First-principles data

In the lab, unstrained SiC (cubic, F-43m) shows a smallest direct gap of 6.0 eV (300 K). PBEsol+D3(BJ) gives 2H-SiC [P63mc] (+0.75% biaxial strain in the (10-10) plane) a calculated smallest direct gap of 3.844 eV.

HSEsol gives a sheet of HfZrSe2Te2 (remark: doubtful: the step to a band edge, which was taken from another method's bands, may not hold here) a calculated smallest direct gap of 0.248 eV.

HSE06@PBE gives cubic CsPbBr3 a calculated smallest direct gap of 2.112 eV.

LDA (VWN) gives ordered Ge0.75Sn0.25I2 [No. 156] a calculated smallest direct gap of 1.541 eV.

GW (G0W0@PBE) gives thortveitite-type In2Si2O7 a calculated smallest direct gap of 5.017 eV.

In the lab, unstrained AlAs (F-43m) shows a smallest direct gap of 3.13 eV. GW (G0W0@PBE) predicts that WZ AlAs (+3% equibiaxial strain in (0001)) has a calculated smallest direct gap of 1.765 eV.

GLLB-SC predicts that SrCa3Hg2Sn2 [No. 115] has a calculated smallest direct gap of 0.557 eV.

HSE06 hybrid DFT predicts that In2Ga2PAs3 [Pm] has a calculated smallest direct gap of 1.030 eV.

HSE06@PBE gives RuO4 [No. 218] a calculated smallest direct gap of 3.712 eV.

r2SCAN meta-GGA gives AlInPAs [No. 160] (+0.8% equibiaxial strain in (11-20)) a calculated smallest direct gap of 1.402 eV.

In experiments on BaZr0.5Sn0.5O3 (alloy, Pm-3m) at ambient pressure, the band gap is 4.2 eV (UV-vis diffuse reflectance at room temperature). HSE06@PBE predicts that Ba2ZrSnO6 [P4/mmm] (at 3 GPa) has a calculated smallest direct gap of 5.139 eV.

PBE0@PBE gives MgPbN2 [R-3m] a calculated smallest direct gap of 1.912 eV.

HSE06@PBE predicts that a sheet of BiSbS3 has a calculated smallest direct gap of 1.773 eV.

HSE06 hybrid DFT predicts that TlSe-type In0.5Ga0.5Se [No. 140] (+0.75% equibiaxial strain in (110)) has a calculated smallest direct gap of 0.352 eV.

Experiment gives unstrained ScPb2NbO6 (alloy, Pm-3m) a band gap of 3.2 eV (optical absorption edge). DFT (PBE) gives ScPb2NbO6 [No. 25] (-3% equibiaxial strain in (010)) a calculated smallest direct gap of 2.473 eV.

PBE+D3(BJ) predicts that Ga6SeS5 [Cm] (+1% biaxial strain in the (100) plane) has a calculated smallest direct gap of 1.219 eV.